Computed values

When Rh2NiF12 (P-1) is calculated with r²SCAN+U+rVV10, the volume is 12.1 Å³ per atom.
When Sr3Ru2O7 (I4/mmm) is calculated with DFT (r2SCAN), the volume is 13.1 Å³ per atom. When it is measured, the volume is 12.96 Å³/atom (diffraction).
We ran r²SCAN+U on CrMnLaSr3O8 (Amm2) and found that its volume is 13.1 Å³ per atom.
When Ir2BaO6 (R3) is calculated with DFT (r2SCAN), the volume is 15.5 Å³ per atom.